Calculated properties

[PBE] CdPbBi2 [R-3m]: magnetic moment = 0.00 μB/atom
[a calculation of effective masses (r²SCAN on HSE06's structure, without spin-orbit coupling)] tetragonal AlSbO4 [I41md]: average effective mass of holes = 1.48 m0, electron density-of-states effective mass = 0.33 m0, m*e along the lightest axis = 0.30 m0, electron effective mass in the heaviest direction = 0.36 m0, energy separation to the next conduction band at the CBM = 2.45 eV, hole density-of-states effective mass = 1.44 m0
[r2SCAN] LiSr3NbN4 [Pnna]: formation enthalpy = -1.09 eV per atom
[r2SCAN] Ca2MgF6 [P312] (remark: without LO-TO splitting): highest Γ-point phonon frequency = 428 cm-1
[vdW-DF-cx] SrPbS2 [P4/mmm]: formation enthalpy = -1.45 eV per atom
[r2SCAN] orthorhombic Cs3NaTe2 [Cmcm]: density = 3.71 g/cm^3, atomization energy per atom = 2.47 eV per atom
[anisotropic Eliashberg theory in PBEsol] rhombohedral CaAcRuIr3 [R3m]: Tc (aniso. Eliashberg) = 10.0 K
[DD-r²SCANH with spin-orbit coupling] tetragonal LaBiO2Se [I4mm]: calculated energy gap = 1.97 eV
[HSE06] triclinic Hg3Sb2F12 [P-1]: calculated energy gap = 2.85 eV
[r2SCAN] tetragonal Li2CaSiO4 [I-42m]: density = 2.96 g/cm^3, E_compound − E_competing phases = -18 meV atom⁻¹
[r2SCAN] cubic Hf2MoTc [Fm-3m]: density = 12.99 g/cm^3, E_compound − E_competing phases = 134 meV atom⁻¹, atomization energy per atom = 6.35 eV per atom, DOS at EF = 1.33 per eV per atom
[isotropic Eliashberg theory in PBEsol] Li3Sc3Ge2As [P-62m]: superconducting critical temperature Tc from the isotropic Eliashberg equations = 5.3 K
[r²SCAN+rVV10] trigonal CaMg5Sb4 [P-3m1]: magnetic moment = 0.00 μB/atom
[HSE06] cubic Ca2Si [Fm-3m]: formation enthalpy = -0.48 eV per atom [measured: Ca2Si (Pnma): formation enthalpy -168 kJ/mol, or -0.5804 eV/atom (powder, 298 K, Knudsen effusion mass spectrometry and microbalance)]
[HSE06 with spin-orbit coupling] tetragonal La2CdS4 [I-42d]: calculated energy gap = 2.70 eV [measured: La2CdS4 (Th3P4 type, I-43d): band gap 2.6 eV]
[r²SCAN with spin-orbit coupling] orthorhombic TlCuTe [Pnma], temperature: 300, doping: 20: n-type conductivity mass at room temperature and a doping level of 10²⁰ cm⁻³ = 0.23 m0, peak thermoelectric power factor (PF) for electrons at room temperature with a constant relaxation time of 10 fs = 3.1 μW/(cm K²), peak thermoelectric power factor (PF) for electrons along the most favorable axis at room temperature with a constant relaxation time of 10 fs = 4.2 μW/(cm K²), hole conductivity effective mass m*c (p = 10²⁰ cm⁻³, T = 300 K) = 0.58 m0, peak thermoelectric power factor (PF) for holes at room temperature with a constant relaxation time of 10 fs = 5.7 μW/(cm K²), best-axis power factor S²σ at optimal hole doping at room temperature for a relaxation time of 10 fs = 8.8 μW/(cm K²)